## HfSnPtSe6 (space group P3m1)
r²SCAN+D3(BJ) results
formation enthalpy: -0.8 eV/atom

## ScPd (space group Cmmm)
r2SCAN results
crystal density: 7.002 g/cc
average nearest-neighbor distance: 2.855 angstrom
lattice constant a: 4.691 angstrom
b lattice parameter: 4.698 angstrom
unit-cell parameter c: 3.258 angstrom
average of the 12 shortest interatomic distances from the Sc site: 3.001 angstrom

## Nb4Zn3 (space group P6/mmm)
LDA results
mean atomic volume: 15 Å³/atom

## Sr2SnI6 (space group R-3m)
HSE06+D3 results
lattice constant a: 4.710 angstrom
unit-cell parameter c: 64.41 angstrom
crystal density: 4.249 g/cc
average nearest-neighbor distance: 3.258 angstrom
shortest I–neighbor distance in the first coordination shell: 3.221 angstrom
longest I bond length in the first coordination shell: 3.276 angstrom

## MnPt2Ni5 (space group Cmmm)
SCAN results
total magnetic moment per atom: 1.1 μB/atom

## Mg4CrSTe4 (space group I-4)
r2SCAN results
maximum spin magnetic moment on a single atom: 3.802 μB

## Ta4Co7Ag (space group R-3m), -1% uniaxial strain along [1-100]
r2SCAN results
computed VBM–CBM gap: 0.0 eV

## LaFe3Ge2 (space group P63/mmc), ferromagnetic configuration
r2SCAN results
N(E) within ~0.4 eV of E_F: 0.635 states/eV per atom
spin polarisation of the electronic states near the Fermi level: -25.75 %
maximum spin magnetic moment on a single atom: 2.794 μB

## BaHgIn (space group P63/mmc)
HSE06 results
remark: doubtful: it includes the strain energy of another functional's geometry
formation enthalpy: -0.5 eV/atom

## IrRh2Co2Pt3 (space group Fmmm)
r2SCAN results
remark: doubtful: it includes the strain energy of another functional's geometry
formation enthalpy: -0.1 eV/atom

## KBaTeF (space group P4/nmm)
HSE06 results
computed min. direct gap: 2.967 eV

## MnO (space group Cm), at 8 gigapascals
BLYP results
total magnetic moment per atom: 0.0 μB/atom

## RbKNaP (space group P63mc)
PBEsol results
mean atomic volume: 31 Å³/atom

## Cu4Si (space group I4/m), +0.5% uniaxial strain along [110]
HSE12 results
mean atomic volume: 12 Å³/atom

## BaPb2Te3 (space group P-3m1)
HSE06 results
mean atomic volume: 37 Å³/atom

## SnGeSSe (space group P21/m), +1% biaxial strain in the (001) plane
r²SCAN+rVV10 results
mean atomic volume: 25 Å³/atom

## 3R-MoSe2, uniaxial strain ε = -2% along [0001]
rev-vdW-DF2 results
computed VBM–CBM gap: 0.7 eV
lab value: MoSe2 (3-layer polytype, R3m): optical gap 1.51 eV (nanostructure, 2 layers, photoluminescence)

## LuCuCoP2 (space group I-4m2)
mBEEF results
computed VBM–CBM gap: 0.0 eV

## Bi6O8S (space group R-3)
LAK results
remark: doubtful: it includes the strain energy of another functional's geometry
formation enthalpy: -1.3 eV/atom

## Pt5FeZn4 (space group P4/mmm)
PBEsol results
N(E) within ~0.2 eV of E_F: 0.375 states/eV per atom
spin polarisation of the electronic states near the Fermi level: -32.32 %
maximum spin magnetic moment on a single atom: 2.981 μB

## MgZnS2 (space group Pmc21), -3.6% uniaxial strain along [010]
HSE06 results
longest S bond length in the first coordination shell: 2.445 angstrom
average lateral strain: 1.206 %

## Sn2PtS4Se2 (space group C2/m)
r²SCAN+D3(BJ) results
computed VBM–CBM gap: 0.8 eV

## Al5Sb4As (space group R-3m)
PBEsol results
K_0: 71 GPa

## La2BiTe (space group Cmme), +0.75% (001) biaxial strain
optB88-vdW results
N(E) within ~0.4 eV of E_F: 0.575 states/eV per atom

## Sn2Ge5Te7 (space group R-3m), +2% uniaxial strain along [0001]
r2SCAN results
average lateral strain: -0.622 %

## Fe2CoNi (space group P4/mmm), -1.5% (110) biaxial strain
LDA (VWN) results
total magnetic moment per atom: 1.9 μB/atom

## CoCuAg (space group I4mm), at 8 gigapascals
r²SCAN+rVV10 results
N(E) within ~0.2 eV of E_F: 0.690 states/eV per atom
⟨v_F⟩: 4.051 10⁵ m/s
spin polarisation of the electronic states near the Fermi level: -61.28 %
maximum spin magnetic moment on a single atom: 1.918 μB

## PbGe3Te4 (space group R3m), at 1 gigapascals
HSE06 results
photon energy at which the absorption coefficient reaches 10 μm⁻¹: 1.363 eV
reflectance at 589 nm: 56.82 %
RI at 589 nm: 5.261
k (589 nm): 3.089
RI at 193 nm: 1.214
k (193 nm): 2.245

## Ta5WNb6 (space group Immm)
PBEsol results
remark: without LO-TO splitting
highest optical phonon frequency at Γ: 208 1/cm

## Cd2Hg2SeTe3 (space group P3m1)
PBE0-1/3 results
computed VBM–CBM gap: 1.1 eV

## Cu3SeF8 (space group C222)
PBEsol+DMFT results
long-time d-shell moment in the paramagnet (maximum over sites): 0.000 μB
maximum equal-time d-shell moment: 0.092 μB
quasiparticle mass enhancement: 1.000

## C20H12N4S4 (space group C2/c)
HSE06+D3(BJ) results
computed VBM–CBM gap: 1.8 eV